lithium disilicate (space group P2, No. 3), vanadium at the Si position, 1/8 substitution / DFT (PBE) / ΔE_sub 1.8 eV
ordered ScGa0.5Al0.5O3 (space group R3, No. 146), V_O^{0} center (site 2 of 2), 40-atom host supercell, chemical potentials taken from the elemental phases / DFT (PBE) / formation energy E_f 5.8 eV
wurtzite zinc selenide, (10-10) facet, 3.5 Å slab / DFT-LDA (remark: doubtful: it includes the strain energy of another functional's geometry) / E_surf 0.4 J/m² [measured: ZnSe (F-43m): surface energy 0.6 J/m² ((110) face, fracture energy, fracture experiments)]
ordered CaZn0.5Cd0.5O2 (space group P-42m, No. 111) / DFT (PBE) / calculated E_gap 1.5 eV
LaYNb2O8 (space group C2) / MACE-MPA-0 (machine-learned potential) / Debye characteristic temperature from elastic data 410.8 K
Mn (space group Fm-3m), (111) surface, 10.1 Å film / RPBE (remark: doubtful) / workfunction 4.7 eV [measured: Mn (I-43m): work function 3.76 eV (photoelectric)]
LiOH (space group P4/nmm), sheet, 3 layers / PBE+D3(BJ) / EA 1.1 eV
ordered Ba0.5Sr0.5Pb3 (space group Fm-3m, No. 225) / PET-OMAD-S (machine-learned potential) / Debye characteristic temperature from elastic data 131.3 K [measured: Ba0.5Sr0.5Pb3 (alloy, P63/mmc): Debye temperature 127 K (calorimetric, low-temperature Cp/T against T^2 fit)]
ordered CdS0.5Se0.5 (space group P3m1, No. 156), V_S^{0} center, 36-site supercell / HSE06 hybrid DFT / calculated largest energy gap near the Fermi level 2.391 eV / calculated occupied-unoccupied gap 2.391 eV
ordered In0.6Ga0.2Al0.2P (space group Imm2, No. 44), (010) facet, 4.0 Å slab / r2SCAN meta-GGA (remark: doubtful: it includes the strain energy of another functional's geometry) / E_surf 0.7 J/m²
Al5InPAs5 (space group Pm, No. 6) / WC / harmonic mean of the directional hole effective masses 0.231 mₑ
312 MAX phase Ti3C2Ge, Zr_Ti center (6-fold site), 1/24 substitution / PET-OMat-S (machine-learned potential) / ΔE_sub 0.4 eV
AuCuIn2 (space group P-3m1), (10-10) surface, 10.9 Å film / AM05 (remark: doubtful: it includes the strain energy of another functional's geometry) / E_surf 0.9 J/m²
FeCo3 (space group Pm-3m, No. 221), (111) facet, 8.0 Å slab / DFT (PBEsol) / E_surf 2.5 J/m²
gamma-copper(I) iodide (space group F-43m, No. 216) / HSEsol / calculated E_gap 2.5 eV [measured: band gap 2.9 eV (298 K, direct)]
chalcopyrite magnesium silicon nitride (space group I-42d, No. 122), N_i^{0} center, 32-site supercell / DFT (PBEsol) / calculated occupied-unoccupied gap 0.681 eV